DFT results

| Crystal | Space group | Method | Volume [Å³/atom] | observed |
|---|---|---|---|---|
| SrCuMnF7 | C2/c | DFT (r2SCAN) | 14.3 | - |
| Ti2B | I4/mcm | DFT-PBE | 12.7 | - |
| Ti3SiC2 | P63/mmc | DFT-PBE | 12.1 | volume 11.89 Å³/atom (diffraction) |
| Ag1 Cl7 Ta1 | P-1, #2 | r2SCAN+rVV10 | 26.2 | - |
| Fe1 Ru1 Si1 | Pnma, #62 | DFT-PBEsol | 11.7 | - |
| C1 Li3 N5 | Cm, #8 | DFT (r2SCAN) | 12.7 | - |
| F5 Mn2 Tl1 | Cmmm, #65 | r2SCAN+U | 14.8 | - |
| I2 La2 Te1 | R-3m, #166 | optB86b-vdW | 38.1 | - |
| Li3Sr3SbP2 | P-62m | DFT-PBE | 24.1 | - |
| Fe1 Na1 S2 | I-42d, #122 | DFT (r2SCAN) | 23.6 | Fe1 Na1 S2 (I222): volume 22.84 Å³/atom (diffraction) |
| Cl2 Hg5 O4 | C2/m, #12 | r2SCAN+D4 | 20.1 | Cl2 Hg5 O4 (Ibam): volume 18.49 Å³/atom (diffraction) |
| CsKAgSb | P21/m | r2SCAN+rVV10 | 36.8 | - |